Calculated properties

When In4PAs3 in Pmn2_1, No. 31 is calculated with PET-MAD-S 1.6 (machine-learned potential), the average volume per atom is 27.7 A^3/atom.
When Cd5S2Se3 in Imm2 is calculated with PET-MAD-S 1.6 (machine-learned potential), the average volume per atom is 27.4 A^3/atom.
We ran HSEsol on In6N2AsPSb2 in Cm, No. 8 and found that its average volume per atom is 24.4 A^3/atom.
We ran SevenNet-0 (machine-learned potential) on Au3Cu5Sc2Ca6 in I4mm, No. 107 and found that its average volume per atom is 21.7 A^3/atom.
When Sc2Ag2CrW3O16 in P-4m2 is calculated with PBEsol, the average volume per atom is 13.2 A^3/atom.
When Cu3Ag3Ru2 in C2/m, No. 12 is calculated with r2SCAN, the average volume per atom is 14.2 A^3/atom.
We ran PBEsol on LaY5AsP5 in P1 and found that its average volume per atom is 23.0 A^3/atom.
We ran r2SCAN on Na5HCl4 in I4/mmm, No. 139 and found that its average volume per atom is 21.0 A^3/atom.
When ZnMgSrSb2O8 in P3, No. 143 is calculated with PBEsol, the average volume per atom is 17.2 A^3/atom.
When disilver trioxide (Ag2O3) in Fdd2, No. 43 is calculated with r2SCAN, the average volume per atom is 12.5 A^3/atom. In experiments on Ag2O3 (Fdd2), the volume is 12.36 Å³/atom (diffraction).
When V4CrRh in P2/m is calculated with r2SCAN, the average volume per atom is 12.9 A^3/atom.
When K2Ag2GeS4 in Fddd is calculated with PET-MAD-S 1.6 (machine-learned potential), the average volume per atom is 25.1 A^3/atom. When K2Ag2GeS4 (C2/c) is measured, the volume is 24.66 Å³/atom (diffraction).
When InAl3SbTe3 in Immm, No. 71 is calculated with PBEsol, the average volume per atom is 25.2 A^3/atom.
When Bi2Te2S in C2/m, No. 12 is calculated with vdW-DF3-opt2, the average volume per atom is 31.4 A^3/atom. As measured, Bi2Te2S (R-3m) has a volume of 32.29 Å³/atom (diffraction).
We ran SevenNet-0 (machine-learned potential) on PtPdCa2O6 in P312, No. 149 and found that its average volume per atom is 14.1 A^3/atom.
When Y2Se3S in P1, No. 1 is calculated with HSE06, the average volume per atom is 25.5 A^3/atom.
We ran r2SCAN on Bi3PdZr2 in P-4m2, No. 115 and found that its average volume per atom is 24.3 A^3/atom.
When Ag2KCs3Sb2 in Pm, No. 6 is calculated with MACE-MPA-0 (machine-learned potential), the average volume per atom is 41.6 A^3/atom.
When zinc metasilicate (ZnSiO3) in Pnc2, No. 30 is calculated with PBEsol, the average volume per atom is 8.7 A^3/atom. Measurements on ZnSiO3 (C2/c) find a volume of 11.05 Å³/atom (diffraction).
We ran MACE-MPA-0 (machine-learned potential) on PdRhFe in P4/nmm, No. 129 and found that its average volume per atom is 14.1 A^3/atom.
When TiCaN2 in Pmmn, No. 59 is calculated with PBEsol, the average volume per atom is 13.1 A^3/atom. In experiments on it, the volume is 13.41 Å³/atom (293 K, diffraction).
When PtNiO4 in P2/m, No. 10 is calculated with rev-vdW-DF2, the average volume per atom is 10.9 A^3/atom.
When CuAg3Cd2Ge2S2Te6 in P1 is calculated with r2SCAN, the average volume per atom is 28.7 A^3/atom.
We ran HSE06 on Sc3YGe8 in C222, No. 21 and found that its average volume per atom is 20.2 A^3/atom.